Simulation summary

Task: estimate the Stillinger-Weber (force field) result for CdHgSe2 (P-4m2) (at 1 GPa).
Answer: volume 27.4 Å³ per atom

Task: estimate the DFT-PBE result for Ta (I4/mmm).
Answer: volume 18.6 Å³ per atom
When Ta (P-421m) is measured, the volume is 18.41 Å³/atom (diffraction).

Q: What does DFT-PBE give for SnGe (Fmmm)?
A: The volume is 24.1 Å³ per atom.

Task: estimate the DFT-r2SCAN result for CdIn2SnO6 (cadmium indium tin oxide) (P-6m2, no. 187).
Answer: volume 13.9 Å³ per atom

Task: estimate the DFT-PBE result for YNi4B (yttrium nickel boride) (P6/mmm, no. 191).
Answer: volume 12.4 Å³ per atom

Q: What does SevenNet-0 (machine-learned potential) give for ZrNbN2 (Pmmn)?
A: The volume is 11.6 Å³ per atom.

Q: What does DFT (LDA) give for Cs2PbCdBr6 (cesium lead cadmium bromide) (Pmm2, no. 25) (uniaxial [010] strain of +2.4%)?
A: The volume is 35.4 Å³ per atom.

Task: estimate the r2SCAN+D3(BJ)-ATM result for Ti2HfTa2Si5 (titanium hafnium tantalum silicide) (R3m, no. 160).
Answer: volume 17.0 Å³ per atom

Q: What does DFT-PBEsol give for B2 TiZn (-1.6% (001) biaxial strain)?
A: The volume is 14.8 Å³ per atom.

Q: What does PET-OMat-S (machine-learned potential) give for AuCuCl2 (R3m) (at 1.5 GPa)?
A: The volume is 21.0 Å³ per atom.

Task: estimate the DFT-PBE result for BaB6 (Pm-3m).
Answer: volume 11.2 Å³ per atom
Measurements on it find a volume of 11.11 Å³/atom (diffraction).

Task: estimate the PET-OMat-S (machine-learned potential) result for Si5C4Ge (Imm2) (-1.5% biaxial strain in the (001) plane).
Answer: volume 11.8 Å³ per atom

Task: estimate the PET-MAD-S 1.6 (machine-learned potential) result for In5PAsSb3 (R3m).
Answer: volume 31.7 Å³ per atom

Q: What does DFT-PBEsol give for zinc-blende CdSe (F-43m) (+2% biaxial strain in the (001) plane)?
A: The volume is 28.5 Å³ per atom.
In the lab, unstrained CdSe (P63mc) shows a volume of 28.05 Å³/atom (diffraction).

Task: estimate the PBE+D3(BJ) result for ceria (CeO2) (Fm-3m, no. 225) (uniaxial [110] strain of -1%).
Answer: volume 13.4 Å³ per atom
Measurements on unstrained CeO2 (Fm-3m) find a volume of 13.20 Å³/atom (diffraction).

Task: estimate the MACE-MPA-0 (machine-learned potential) result for TaVO5 (tantalum vanadium oxide) (Pm, no. 6) (3 GPa).
Answer: volume 12.8 Å³ per atom
In the lab, TaVO5 (Pnma) at ambient pressure shows a volume of 16.19 Å³/atom (diffraction).